With HSE03, we obtain for tetragonal Ni-Co compound NiCo4 (I4/m, #87) a magnetic moment of 1.71 μ_B/atom.
With GAM, we obtain for trigonal V2PtS2Se4 (P3m1, #156) a magnetic moment of 0.25 μ_B/atom.
With r²SCAN+SOC, we obtain for monoclinic lithium chromium molybdenum oxide Li3CrMo2O6 (C2/m, #12) (remark: not the ground state; doubtful) a magnetic moment of 0.08 μ_B/atom.
Calculations on Li4Co (I4/m) with BEEF-vdW yield a magnetic moment of 0.27 μ_B/atom.
With r2SCAN, we obtain for monoclinic Rh-Co compound Rh4Co (C2/m, #12) a magnetic moment of 0.49 μ_B/atom.
With HSE06, we obtain for orthorhombic Al-Co-Rh-Ni compound AlCoRhNi (Pmmm, #47) (remark: doubtful: it relaxed to a cell whose proportions differ from the given one's by over 8%) a magnetic moment of 0.72 μ_B/atom.
Calculations on MnGa2O4 (P-3m1) with TASK (remark: not the ground state) yield a magnetic moment of 0.70 μ_B/atom.
With vdW-DF-C09, we obtain for rhombohedral rubidium osmium fluoride RbOsF6 (R-3m, #166) (at the lattice parameters of CsOsF6) a magnetic moment of 0.38 μ_B/atom.
Calculations on rhombohedral ordered Ti0.2Hf0.8 (R-3m, #166) with r2SCAN yield a magnetic moment of 0.70 μ_B/atom.
With r2SCAN, we obtain for orthorhombic Mn-Bi compound MnBi2 (Pnnm, #58) (remark: not the ground state) a magnetic moment of 1.13 μ_B/atom.
Calculations on tetragonal lanthanum manganese zinc nitride La6MnZnN2 (I4/mmm, #139) (+2.4% equibiaxial strain in (110)) with PBEsol yield a magnetic moment of 0.37 μ_B/atom.
Calculations on monoclinic Mn-V-Co-Ga compound MnVCo6Ga4 (C2/m, #12) with mBEEF (remark: doubtful) yield a magnetic moment of 0.60 μ_B/atom.
With r2SCAN, we obtain for rhombohedral cadmium mercury manganese oxide CdHg2Mn2O5 (R3m, #160) (at the lattice parameters of CdHg2Zn2O5) a magnetic moment of 0.94 μ_B/atom.
With r2SCAN, we obtain for Heusler MnCo2Sb (Fm-3m) a magnetic moment of 1.50 μ_B/atom.
Calculations on monoclinic copper bismuth chromium oxide CuBi2CrO6 (C2/m, #12) with HISS yield a magnetic moment of 0.30 μ_B/atom.
With r²SCAN-L, we obtain for W3Fe5 (P4/mmm) a magnetic moment of 1.21 μ_B/atom.
With LDA, we obtain for rhombohedral Co-Pt compound CoPt3 (R-3m, #166) a magnetic moment of 0.67 μ_B/atom. Measurements on Co0.25Pt0.75 (Pm-3m) find a saturation moment per atom of 0.7 μB.
Calculations on NdPdGa6 (P4/mmm) with optPBE-vdW yield a magnetic moment of 0.45 μ_B/atom.
Calculations on PVO4 (I41/amd) with r²SCAN+SOC yield a magnetic moment of 0.33 μ_B/atom.
Calculations on monoclinic Pb2CrSbO6 (C2/m, #12) with PBEsol+SOC yield a magnetic moment of 0.30 μ_B/atom.
Calculations on monoclinic Co-Ni-Al compound CoNiAl2 (Cm, #8) (at the lattice parameters of PtNiAl2) with optB88-vdW yield a magnetic moment of 0.11 μ_B/atom.
With PBE0, we obtain for monoclinic NiGa2S4 (nickel thiogallate) (C2/m, #12) (-4.5% [010] uniaxial strain, lateral dimensions fixed) a magnetic moment of 0.00 μ_B/atom.
With r2SCAN, we obtain for cubic V-Pt compound VPt (Pm-3m, #221) (at the lattice parameters of VRu) a magnetic moment of 1.23 μ_B/atom.
Calculations on monoclinic V-Au compound VAu5 (P2/m, #10) (-0.75% equibiaxial strain in (001)) with PBEsol yield a magnetic moment of 0.00 μ_B/atom.
With r2SCAN, we obtain for AuFeI4 (I-4) (remark: not the ground state) a magnetic moment of 0.83 μ_B/atom.
With OFR2, we obtain for Sr2MnO3 (C2/m) a magnetic moment of 0.56 μ_B/atom.
Calculations on orthorhombic Eu-Mg-Ag compound EuMg2Ag (Cmcm, #63) with PBEsol+SOC yield a magnetic moment of 1.75 μ_B/atom.
Calculations on tetragonal manganese aluminum silicide Mn2AlSi (P4/mmm, #123) with AM05 yield a magnetic moment of 0.63 μ_B/atom.
With PBEsol, we obtain for tetragonal Mg-Fe-Pt compound MgFePt2 (P4/mmm, #123) (+1% equibiaxial strain in (001)) a magnetic moment of 0.87 μ_B/atom.
Calculations on tetragonal manganese iron zinc nitride MnFe2ZnN (P4/mmm, #123) with rMS-RPBEl yield a magnetic moment of 1.55 μ_B/atom.
Calculations on Sr2Cr3As2O2 (I-4m2) (-2% biaxial strain in the (001) plane) with PBEsol yield a magnetic moment of 0.38 μ_B/atom.
Calculations on cubic Zr-Fe-Au compound ZrFe4Au (F-43m, #216) (-1% equibiaxial strain in (001)) with HISS yield a magnetic moment of 1.76 μ_B/atom.